At the r²SCAN+U level, Rb4Ni3F10 [I4/mmm, tetragonal] shows a computed minimum vertical gap between the valence and conduction bands of 5.04 eV and a computed band gap including spin-orbit coupling of 4.95 eV.
According to r²SCAN, the (0 1 1) facet of Sr2Al6O11 [Pnnm, orthorhombic] (remark: may be polar) has a surface formation energy of 1.84 J m-2.
At the r²SCAN level, LaCdAsO [P4/nmm, tetragonal] shows a phonon thermal conductivity κph in the direction where it is highest, from the Boltzmann equation with r2SCAN at 300 K of 4.52 W/(m·K).
At the r²SCAN+rVV10 level, Sr2La2O5 [Cmcm, orthorhombic] shows an average volume per atom of 17.3 Å³ per atom.
At the HSE level, BeAl2SiN4 [I-42m, tetragonal] shows a computed minimum vertical gap between the valence and conduction bands of 4.69 eV, a density of 3.26 g/cm³ and an energy relative to competing phases of 53 meV/atom.
According to r²SCAN+U, with HSE06's ε∞, Fe7Ti5O18 [P1, triclinic] has a top of the phonon spectrum at Γ with the LO–TO correction applied of 752 cm-1 and a refractive index for light polarised along the slowest principal axis of 2.51.
According to DFT (r²SCAN), murdochite-type Ni6MnO8 [Fm-3m, cubic] (start: r²SCAN) has a band gap of the r2SCAN starting point for G0W0 of 1.91 eV.
At the r²SCAN+rVV10 level, KSrCu2Te4 [I4mm, tetragonal] shows a spectral width of the transparent region above the lowest plasmon frequency of 0.31 eV, a hyperbolic bandwidth of 1.78 eV, a metric chroma (C*) of 33, a lightness L* of 59, a CIE a* of 31 and a CIE 1976 colour parameter b* of 9.
At the r²SCAN level, AgPtO2 [P2/m, monoclinic] shows an average volume per atom of 13.6 Å³ per atom.
At the r²SCAN level, Sc3Ga3Al [Cmcm] shows a density of 4.60 g/cm³, an energy relative to competing phases of 51 meV/atom, an E_coh of 4.07 eV per atom and a total density of states (TDOS) at EF of 0.52 per eV per atom.
According to Boltzmann equation in r²SCAN, chalcopyrite CuGaTe2 [I-42d, tetragonal] (temperature: 300) has an average lattice thermal conductivity at 300 K from the Boltzmann transport equation with r2SCAN of 11.78 W/(m·K), a worst-direction phonon thermal conductivity kph at 300 K (Boltzmann transport, r2SCAN) of 11.73 W/(m·K), a ratio of largest to smallest principal lattice thermal conductivity at 300 K from the phonon Boltzmann equation at the r²SCAN level of 1.01, a mean phonon Γ/ω (r2SCAN, 300 K) of 1.0 % and a relative coherence contribution to the lattice thermal conductivity at 300 K (BTE, r2SCAN) of 1.24 %. When it is measured, the thermal conductivity is 0.064 W/(cm K), or 6.4 W/(m K) (chalcopyrite).
According to Boltzmann equation in r²SCAN+rVV10, Hg2ZnS3 [Cc, monoclinic] (temperature: 300) has an average lattice thermal conductivity at 300 K from the Boltzmann transport equation with r2SCAN of 0.50 W/(m·K), a lowest directional κL at 300 K (r2SCAN+vdW) of 0.393 W/(m·K), a ratio of largest to smallest principal lattice thermal conductivity at 300 K from the phonon Boltzmann equation at the r²SCAN level of 1.73, a mean ratio of phonon line width to phonon frequency at 300 K (DFT-BTE, r2SCAN) of 6.51 % and a relative coherence contribution to the lattice thermal conductivity at 300 K (BTE, r2SCAN) of 31.32 %.
According to r²SCAN, La3In5O12 [Ia-3d] has a magnetic moment of 0.00 Bohr magnetons per atom.
At the HSE06+D3 level, BaWN3 [P21/c, monoclinic] shows a computed minimum vertical gap between the valence and conduction bands of 2.33 eV, a density of 7.59 g/cm³ and an energy relative to competing phases of 68 meV/atom.
According to AMSET (on r²SCAN's bands), Sr3Ga2N4 [Pnna, orthorhombic] (wavelength: 355, thickness: 2000, diameter: 50, bias: 3, gap: HSE06, bands: semilocal, shift: 0.34) (remark: with an input set by hand) has a photodiode electron mobility μn of 69.6 cm²/Vs and a μh (photodiode) of 1.4 cm²/Vs.
According to r²SCAN+rVV10, SrTi(BO3)2 [R-3, rhombohedral] has a ΔEf of -3.09 eV per atom.
At the r²SCAN+U level, the (100) surface of K3MoF6 [Fm-3m] shows an ionization potential of 3.90 eV.
At the Boltzmann transport with scattering in proportion to the density of states (r²SCAN's bands fitted to HSE06's, with spin-orbit coupling) level, Bi3InSe6 [R3m, rhombohedral] (temperature: 900, bands: hse06, doping: 19) shows a Seebeck coefficient α at 900 K for 10¹⁹ cm⁻³ electron doping with relaxation time τ ∝ 1/DOS of -167 μV/K and a S (p = 10¹⁹ cm⁻³, T = 900 K, 1/τ ∝ DOS) of -55 μV/K.
According to at 0 K, r²SCAN+rVV10, irarsite (IrAsS) [P213] has a max. clamped EO coefficient rij of 0.11 pm/V, a largest n³r at constant strain of 5.6 pm/V and a n³r^S/ε in the optimum orientation (ε ∥ applied field) of 0.33 pm/V.
At the r²SCAN level, ZnGaAlO4 [Imma, orthorhombic] shows a magnetic moment of 0.00 Bohr magnetons per atom.
According to r²SCAN, Li2Cu7Ga3 [I4/mmm, tetragonal] has a plasma energy ħω_p (r2SCAN) of 7.98 eV, a r2SCAN square-wire resistivity ρ (w = 8 nm, T = 300 K) of 15.1 μΩ-cm, a r2SCAN electron-phonon resistivity at 77 K in the Ziman approximation of 1.30 μΩ-cm, a τ_Drude (300 K, r2SCAN) of 10.9 fs, a temperature coefficient of resistivity (TCR) due to electron-phonon scattering at 300 K, calculated with r2SCAN of 0.356 % per K and a resistivity anisotropy ρ_max/ρ_min (r2SCAN) of 1.35.
At the r²SCAN level, the (1 0 0) facet of Li3Pd4Sb [I4/mmm, tetragonal] shows an E_vac − EF of 4.01 eV.
At the rev-vdW-DF2 level, LuNbN2 [P63/mmc, hexagonal] shows a density of 10.56 g/cm³ and an energy relative to competing phases of -53 meV/atom.
According to GGA-PBEsol, TaGe2 [P6222, hexagonal] (compare: mixture) has a PBEsol equilibrium volume of 15.81 Å³ per atom and a PBEsol formation energy of -0.322 eV per atom. In experiments on it, the volume is 15.79 Å³/atom (diffraction).